crystal	space group	system	functional	volume [Å³ per atom]	expt.
Zn₂Cu₂Ca₃P₄	P-3m1	-4.5% axial strain in the [0001] direction	DFT (PBEsol)	17.6	unstrained Zn2Cu2Ca3P4 (P-3m1): volume = 18.71 Å³/atom (diffraction)
AlWS₄	Cmmm	-	r2SCAN+SOC	19.0	-
AlCuSiO₄	Imma	-	DFT (PBEsol)	9.2	-
HgCu₂SiSe₂S₂	Fmm2	-	HISS	20.9	-